First-principles data

Within PBE+D3, ordered Sn0.75Si0.25 (space group P-4m2) is found to have a computed band gap of 0.00 eV.
The (11-20) surface plane of sodium bismuth fluoride (space group R-3m) (4.0 Å thick film) was studied in r²SCAN, where its ionization energy equals 7.04 eV.
Within SevenNet-0 (machine-learned potential), B2 CdSr is found to have a formation energy of -0.35 eV per atom.
A S_As center in AlAsGaN (space group P3m1) (25% S substitution) was studied in GGA-PBE, where its density of states within about 0.4 eV of the Fermi level equals 0.160 states/eV per atom.
The (010) surface plane of ordered PbS0.6Se0.4 (space group Immm) (6.1 Å thick film) was studied in GGA-PBEsol, where its ionization energy equals 4.47 eV.
Within SCAN, a free-standing 2D crystal of BiSb3Te6 is found to have an electron affinity of 4.21 eV.
A Ga_In^× center in GaInS3 (space group R32) (30-atom supercell, referenced to the pure elements) was studied in optB88-vdW (remark: doubtful: it includes the strain energy of another functional's geometry), where its formation energy equals 0.05 eV.
Within HSE06@PBE, a free-standing 2D crystal of ordered BiBr1.5Cl1.5 is found to have a computed band gap of 4.01 eV.
Si substituting for In (next to 3 P and 1 Sb) in In4PAsSb2 (space group R3m) (under -0.5% of biaxial strain in the (0001) plane, 25% Si) was studied in GGA-PBE (remark: doubtful), where its density of states within about 0.4 eV of the Fermi level equals 0.205 states/eV per atom.
Within DFT-LDA, the (11-20) surface of HgZn2Te3 (space group P3m1) (8.8 Å film) (remark: doubtful: it includes the strain energy of another functional's geometry) is found to have a surface energy of 0.33 J/m².
Cu3SrZn2 (space group P6/mmm) was studied in PET-OMAD-S (machine-learned potential), where its shear modulus (Hill average) equals 33.72 GPa, its Young's modulus (Hill average) equals 88.47 GPa, its elastic constant C11 equals 109.9 GPa, its elastic constant C12 equals 52.15 GPa, its elastic constant C13 equals 60.57 GPa and its elastic constant C33 equals 148.9 GPa.
Within PET-MAD-S 1.6 (machine-learned potential), Al5AsIn2P3Sb3 (space group Cm) is found to have a shear modulus (Hill average) of 32.65 GPa, a Young's modulus (Hill average) of 82.97 GPa, a highest zone-centre vibration of the computed cell of 405.8 cm⁻¹, an energy of mixing from In2Al5AsSb6 and In2Al5AsP6 in the P1 structure of 40.49 meV/atom, a Poisson's ratio (Hill average) of 0.271 and a Vickers hardness (empirical estimate) of 4.931 GPa.
A Vac_C^× center (next to 1 Hf, 2 Nb and 3 Ta) in C4HfNbTa2 (space group P2/m) (32-atom supercell, referenced to the pure elements) was studied in r²SCAN (remark: doubtful: it includes the strain energy of another functional's geometry), where its formation energy equals 0.59 eV.
Within GGA-PBE, a Vac_O^× center (site 3 of 8) in ordered Cd0.25Zn0.75O (space group P3m1) (48-atom supercell, referenced to the pure elements) is found to have a formation energy of 3.77 eV.
Measurements on In (I4/mmm) find a volume of 25.49 Å³/atom (diffraction). indium (space group I4/mmm) was studied in MACE-MPA-0 (machine-learned potential) (remark: doubtful: it relaxed to a cell whose proportions differ from the given one's by over 8%), where its volume equals 27.2 Å³ per atom.
When the (110) surface of ZnTe (F-43m) is measured, the surface energy is 0.56 J/m² ((110) face, fracture energy, fracture experiments). Within SevenNet-l3i5 (machine-learned potential), the (110) surface of ZnTe (space group F-43m) (4.4 Å film) is found to have a surface energy of 0.17 J/m².
The (010) surface plane of monoclinic sodium hydroxide (10.1 Å thick film) was studied in AM05, where its electron affinity equals 0.83 eV.
Within PBE+D3(BJ), Nb3S4Se4Ta (space group P3m1) (remark: doubtful) is found to have a density of states within about 0.4 eV of the Fermi level of 0.677 states/eV per atom.
Experimentally, SnO2 (tetragonal, P42/mnm) has a formation enthalpy of -577.6 kJ/mol (298.15 K). alpha-PbO2-type SnO2 (space group Pbcn) was studied in GGA-PBEsol, where its formation energy equals -1.64 eV per atom.
The (010) surface plane of calcium metavanadate (space group C2/m) (7.3 Å thick film) was studied in HSEsol, where its ionization energy equals 8.42 eV.
Within DFT-LDA, Bi2GeSe2Te2 (space group R3m) (remark: without LO-TO splitting) is found to have a highest zone-center phonon of 188 cm⁻¹.
When bulk GaSe (phase not stated) is measured, the band gap is 2.05 eV (298 K). Within r²SCAN, the (10-10) surface plane of gallium selenide (space group P63/mmc) (16.3 Å thick film) is found to have a computed band gap of 0.00 eV.
CN3Zr4 (space group Pm-3m) was studied in MACE-MPA-0 (machine-learned potential), where its bulk modulus equals 246 GPa.
Within DFT-LDA, the (11-20) surface plane of ordered Sc0.5Ga0.5N (space group P3m1) (10.2 Å thick film) (remark: doubtful: it includes the strain energy of another functional's geometry) is found to have a surface energy of 1.55 J/m².
C substituting for N in γ-Ge3N4 (space group Fd-3m) (6.25% C) was studied in GGA-PBE (remark: doubtful), where its net spin moment of the cell equals 0.498 μB and its largest spin moment on one atom equals 0.111 μB.
Within MACE-MPA-0+D3(BJ) (machine-learned potential), AlGaN3Y (space group Cm) is found to have a bulk modulus of 162 GPa.
Within GGA-PBEsol, the (100) surface of LaAuAl3 (space group I4mm) (4.4 Å film) is found to have a work function of 4.16 eV.
Experiment gives TaS2 (R-3m) a = 3.34, c = 35.94 Å (delta). Within PBE+D3(BJ), TaS2 (space group R-3m) is found to have a lattice constant a of 3.328 Å and a lattice constant c of 35.20 Å.
C3GeSn4 (space group P-43m) was studied in r²SCAN, where its bulk modulus equals 103 GPa.
In experiments on bulk AlP (zincblende, F-43m), the smallest direct gap is 3.63 eV (at zone centre, extrapolated to 0 K). Within PBE+D3(BJ), the (10-10) surface plane of wurtzite aluminum phosphide (space group P63mc) (16.7 Å thick film) is found to have a computed smallest direct gap of 1.920 eV.
The (010) surface of Pt2GeSi (space group Pmc21) (12.0 Å film) was studied in GGA-PBEsol, where its surface energy equals 1.93 J/m².
Within r²SCAN, Al substituting for Si (site 2 of 4) in Ti3PtSi4 (space group Pm) (25% Al) is found to have a density of states within about 0.4 eV of the Fermi level of 0.526 states/eV per atom.